Simulation summary

formula, symmetry, system, expt., theory, remark, result
LiFePO₄, "I4̄, #82", "AFM, alternating (110) planes", "LiFePO4 (Pnma): volume = 10.40 Å³/atom (293 K, diffraction)", DFT (PBEsol), -, atomic volume 11.9 A^3/atom
tetragonal ZrO₂, -, -, "highest zone-centre phonon = 648 cm⁻¹ (tetragonal, powder, Raman spectroscopy)", vdW-DF-cx, without LO-TO splitting, highest phonon wavenumber at q = 0 (without LO–TO splitting) 645 1/cm